{"formula": "NaCl-type gallium antimonide", "xc": "r²SCAN+rVV10", "volume [Å³ per atom]": 23}
{"formula": "cubic Lu3Zr", "sg": "Pm-3m", "xc": "MACE-MPA-0 (machine-learned potential)", "volume [Å³ per atom]": 27}
{"formula": "ZrGe", "sg": "Cmcm", "xc": "SCAN", "volume [Å³ per atom]": 19}
{"formula": "wurtzite zinc selenide", "experiment": "volume 22.39 Å³/atom (diffraction)", "xc": "PBEsol", "volume [Å³ per atom]": 22}